First-principles data

Calculations on beta-SrCN$_{2}$ with HSE06@PBE yield a calculated band gap of 4.36 eV. Calculations on TaTiN$_{2}$ (space group P4/mmm, no. 123) (+0.8% (001) biaxial strain) with LDA yield a volume of 9.9 Å³/atom. Calculations on Ba$_{3}$SrRu$_{2}$O$_{9}$ (space group P-3m1, no. 164) with SevenNet-0 (machine-learned potential) yield a volume of 15.5 Å³/atom. When BaNiF4 (Cmc21) is measured, the ordered moment is 2 μB (for Ni, roughly, at 4.2 K, by neutron diffraction, on a powder). Calculations on BaNiF$_{4}$ (space group Cmc2$_{1}$, no. 36) (-0.75% uniaxial deformation along [100]) with vdW-DF yield a largest spin moment on one atom of 1.706 μB. With r2SCAN, we obtain for SrFI (space group P4/nmm) (remark: doubtful) a hole mass (harmonic mean over directions) of 0.955 m_e. When FePt (chemically ordered) is measured, the ordered moment is 2.8 μB (for Fe, neutron diffraction). With PBE, we obtain for FePt (space group R-3m, no. 166) (AFM, alternating (11-20) planes) a density of states within about 0.4 eV of the Fermi level of 1.263 states/eV per atom and a largest spin moment on one atom of 2.955 μB. With SevenNet-l3i5 (machine-learned potential), we obtain for In$_{2}$GaYN$_{4}$ (space group Pm, no. 6) (-2% uniaxial deformation along [001]) an energy relative to the unstrained cell of 2.505 meV/atom and a uniaxial stress, positive in tension of -2.560 GPa. As measured, unstrained Cu2O (cuprite, Pn-3m) has a band gap of 2.1 eV. Calculations on Cu2O (space group Pn-3m) (+3% biaxial strain in the (111) plane) with PBE0 yield a calculated smallest direct gap of 2.642 eV. Calculations on K$_{2}$AgBi (space group Cmcm, no. 63) (+0.75% uniaxial deformation along [100]) with PBE yield a mean electron mass of 0.16 m_e. With HSE06, we obtain for HfPd2Te4Se2 (space group P3m1) a calculated band gap of 0.00 eV. With PBE, we obtain for W5MoN6 (space group P-6m2) a lattice constant a of 2.870 Å, a lattice constant c of 17.42 Å, a density of 14.69 g/cm³, a mean distance to the nearest neighbour of 2.190 Å, a shortest distance from Mo to its first shell of neighbours of 2.240 Å and a longest distance from Mo to its first shell of neighbours of 2.240 Å. With LDA, we obtain for Sn4Se5S3 (space group Cm) (remark: doubtful) a mean electronic relative permittivity of 11.65 and a long-wavelength refractive index (mean over directions) of 3.413. Experiment gives SiO2 (C2221) a = 5.034, b = 8.755, c = 8.212 Å (diffraction, on the paper's own axes). Calculations on orthorhombic tridymite (SiO$_{2}$) (space group C222$_{1}$, no. 20) (+1.5% uniaxial deformation along [100]) with PBE (remark: doubtful) yield a lattice constant c of 8.442 Å. Calculations on CaIn$_{2}$Si$_{2}$ (space group P4mm, no. 99) with PET-OMat-S (machine-learned potential) (remark: without LO-TO splitting) yield a top optical phonon of 352 cm-1. With LDA, we obtain for W$_{3}$MoO$_{12}$ (space group P4/mmm, no. 123) (-2% (110) biaxial strain) a volume of 13.2 Å³/atom. Measurements on Al (Fm-3m) find a plasma energy of 15.1 eV (Drude plasma energy), a plasma energy of 12.3 eV (Drude fit to optical data), a plasma energy of 14.9 eV and a product of resistivity and mean free path of 7.6 10⁻¹⁶ Ω m² (single crystal, by Fuchs' model, residual resistivity against thickness). With LDA, we obtain for Al (space group I4$_{1}$/amd, no. 141) a density of states within about 0.2 eV of the Fermi level of 0.488 states/eV per atom, a mean Fermi velocity of 13.83 10⁵ m/s, a Drude plasma energy (mean over directions) of 12.53 eV, a Drude plasma energy (in the basal plane) of 12.12 eV, a Drude plasma energy (along c) of 13.29 eV and a resistivity times mean free path, ρλ (mean over directions) of 4.796 10⁻¹⁶ Ω m². With PBEsol, we obtain for TlSbO$_{3}$ (space group R-3, no. 148) (remark: doubtful) a mean electron mass of 1.93 m_e. With LDA, we obtain for InGa$_{2}$AlO$_{6}$ (space group R3, no. 146) (-2.25% strain along the [1-100] axis, no transverse cell relaxation) (remark: doubtful) a hole mass (harmonic mean over directions) of 1.418 m_e. Measurements on unstrained ScAlO3 (perovskite, Pnma) find a density of 4.28 g/cm³. With LDA, we obtain for ScAlO$_{3}$ (space group R3c, no. 161) (+1.6% (0001) biaxial strain) a lattice constant a of 5.106 Å, a lattice constant c of 12.85 Å, a density of 4.120 g/cm³, a mean distance to the nearest neighbour of 1.914 Å, a shortest distance from O to its first shell of neighbours of 1.878 Å and a longest distance from O to its first shell of neighbours of 2.187 Å. Calculations on Ti$_{2}$NbVSi$_{8}$ (space group C222, no. 21) with PBEsol yield a lattice constant a of 8.149 Å, a lattice constant b of 8.482 Å, a lattice constant c of 4.720 Å, a density of 4.726 g/cm³, a mean distance to the nearest neighbour of 2.501 Å and a shortest distance from Ti to its first shell of neighbours of 2.527 Å. Calculations on ScNbO4 (space group P-4m2) with PBEsol yield a hole mass (harmonic mean over directions) of 1.259 m_e. With HSEsol, we obtain for a 2D slab of TiS$_{2}$ a calculated band gap of 0.50 eV. With RPBE, we obtain for VO (space group I4/mmm, no. 139) (at p = 8 GPa) a net moment of 0.00 μB/atom. Calculations on MoFe2B4 (space group Immm) (+2.25% biaxial strain in the (100) plane) with WC yield a density of states within about 0.2 eV of the Fermi level of 0.518 states/eV per atom, a spin polarisation near the Fermi level of -58.46 % and a largest spin moment on one atom of 0.778 μB.